When FeBi2O6 (Pnnm, no. 58) (at 20 GPa) is calculated with DFT-PBEsol, the density of states within about 0.4 eV of the Fermi level is 0.357 states/eV per atom, the spin polarisation near the Fermi level is -26.65 % and the largest spin moment on one atom is 0.607 μB.

When Cd4MgHgBe2Te8 (Imm2, no. 44) (applied [001]–[010] shear of +3.6%) is calculated with DFT-HSE06, the mean distance to the nearest neighbour is 2.635 Å, the shortest distance from Te to its first shell of neighbours is 2.468 Å and the longest distance from Te to its first shell of neighbours is 2.884 Å.

When ordered Mg0.75Cd0.25F2 (Cmmm, no. 65) ((100) biaxial strain, ε = +3%) is calculated with DFT-PBEsol, the volume is 12.5 Å³ per atom.

We ran DFT-r2SCAN on NbMn2Ga (Fm-3m, no. 225) (antiferromagnetic order between adjacent (001) planes) and found that its net moment is 0.00 μB per atom.

We ran DFT-PBEsol on Co7GeSi6 (P4/mmm, no. 123) and found that its density of states within about 0.4 eV of the Fermi level is 0.651 states/eV per atom, its spin polarisation near the Fermi level is -25.04 % and its largest spin moment on one atom is 0.522 μB.

We ran PET-OMAD-S (machine-learned potential) on BaZnPbGa2 (Imm2, no. 44) (remark: without LO-TO splitting) and found that its top optical phonon is 196 cm⁻¹.

When Cu2CdTiSeS3 (P1, no. 1) is calculated with SevenNet-l3i5 (machine-learned potential), the shear modulus (Hill average) is 15.44 GPa, the Young's modulus (Hill average) is 42.56 GPa, the Poisson's ratio (Hill average) is 0.378, the longitudinal speed of sound in a polycrystal is 4.201 km/s, the transverse speed of sound in a polycrystal is 1.859 km/s and the elastic Debye temperature is 224.7 K.

When C17H10N5O8Se4 (P-1, no. 2) is calculated with HSE06+D3(BJ) (remark: doubtful: the cell isn't fully relaxed), the volume is 12.1 Å³ per atom.

We ran optB88-vdW on RbKCu4Cl4I2 (Pm, no. 6) and found that its mean electron mass is 0.37 electron masses.

When LaWO4 (I41/a, no. 88) is calculated with PET-MAD-S 1.6 (machine-learned potential), the shear modulus (Hill average) is 42.50 GPa, the Young's modulus (Hill average) is 115.4 GPa, the elastic constant C11 is 204.3 GPa, the elastic constant C12 is 148.5 GPa, the elastic constant C13 is 91.24 GPa and the elastic constant C33 is 170.2 GPa.

When CrGa3 (I4/mmm, no. 139) is calculated with DFT-HSE06 (remark: not the ground state; doubtful), the volume is 16.2 Å³ per atom.

When UNi2P2 (I4/mmm, no. 139) (under uniaxial strain of +1.5% in the [110] direction) is calculated with DFT-PBEsol, the mean transverse strain is -0.499 %.

When Ga3Al2P2Sb3 (I-4m2, no. 119) is calculated with DFT-HSE06, the lattice constant a is 4.154 Å, the lattice constant c is 29.35 Å, the density is 4.527 g/cm³, the mean distance to the nearest neighbour is 2.508 Å, the shortest distance from Al to its first shell of neighbours is 2.434 Å and the longest distance from Al to its first shell of neighbours is 2.624 Å.

When TiAg4Cu5 (P3m1) is calculated with PET-OMat-S (machine-learned potential), the energy of formation is 0.10 eV per atom.

When NaCuCdS2 (P3m1) (at 4.5 GPa) is calculated with DFT-r2SCAN, the volume is 18.5 Å³ per atom.

We ran TPSSh on CsY2F7 (Cmmm) and found that its computed smallest direct gap is 8.465 eV.

We ran HLE17 on Sn2Ta2O7 (C2/m, no. 12) (remark: doubtful) and found that its mean electron mass is 1.17 electron masses.

We ran MACE-MPA-0 (machine-learned potential) on MnFe5PtCo (Amm2, no. 38) and found that its volume is 12.5 Å³ per atom.

When VWGe4 (C2/m, no. 12) ((100) biaxial strain, ε = -1.6%) is calculated with DFT-PBEsol, the density of states within about 0.2 eV of the Fermi level is 0.367 states/eV per atom, the energy relative to the unstrained cell is 9.199 meV/atom and the mean in-plane stress, positive in tension is -6.350 GPa.

When HfPd2Cu (P4/mmm, no. 123) is calculated with DFT (LDA), the volume is 14.7 Å³ per atom.

We ran DFT-r2SCAN on VWMoMn (P42/mmc, no. 131) and found that its lattice constant a is 4.279 Å, its lattice constant c is 6.062 Å, its density is 11.54 g/cm³, its mean distance to the nearest neighbour is 2.622 Å, its shortest distance from Mn to its first shell of neighbours is 2.622 Å and its longest distance from Mn to its first shell of neighbours is 2.622 Å.

We ran DFT-PBEsol on zinc-blende HgSe (F-43m, no. 216) (remark: without LO-TO splitting) and found that its top optical phonon is 125 cm⁻¹. In experiments on it, the highest zone-centre phonon is 133 cm⁻¹ (90 K, Raman scattering).

We ran DFT-HSE06 on Ga5N2P2As (Imm2) (+2% uniaxial strain along [010]) and found that its computed band gap is 1.32 eV.

We ran rev-vdW-DF2 on γ-InSe (R3m) (-1% uniaxial strain along [1-100]) and found that its energy relative to the unstrained cell is 0.491 meV/atom and its uniaxial stress, positive in tension is -0.517 GPa.

When Hf5Mn4Cu (P4/mmm, no. 123) (under uniaxial strain of -2.4% in the [110] direction) is calculated with HSEsol, the density of states within about 0.2 eV of the Fermi level is 0.576 states/eV per atom, the spin polarisation near the Fermi level is -38.76 % and the largest spin moment on one atom is 3.267 μB.

We ran SevenNet-0 (machine-learned potential) on Li2CdIn (Fm-3m, no. 225) and found that its shear modulus (Hill average) is 9.15 GPa, its Young's modulus (Hill average) is 24.71 GPa, its elastic constant C11 is 31.65 GPa, its elastic constant C12 is 25.57 GPa, its elastic constant C44 is 18.32 GPa and its Poisson's ratio (Hill average) is 0.351.

We ran DFT-PBEsol on Fe4As3PSe4 (P-1, no. 2) (P-1 ordering, 50% unlike pairs) and found that its hole mass (harmonic mean over directions) is 1.419 m_e and its energy relative to the P1 order with 50% unlike pairs is -1.632 meV/atom.

We ran BLYP on Pd3Al (Fm-3m) (remark: doubtful: it includes the strain energy of another functional's geometry) and found that its energy of formation is -0.55 eV per atom.

We ran vdW-DF-cx on C13H6S12 (P-1, no. 2) and found that its computed band gap is 0.73 eV.

When YGaN2 (P3m1) is calculated with DFT-r2SCAN, the bulk modulus is 135 GPa.

We ran DFT-PBEsol on Cu4Cd2SnSiS2Se6 (Cm) (+1% uniaxial strain along [001]) and found that its energy relative to the unstrained cell is 0.407 meV/atom and its uniaxial stress, positive in tension is 0.641 GPa.

We ran SevenNet-l3i5+D3(BJ) (machine-learned potential) on Zr2SiGeO8 (I-4m2, no. 119) and found that its energy of formation is -2.85 eV per atom.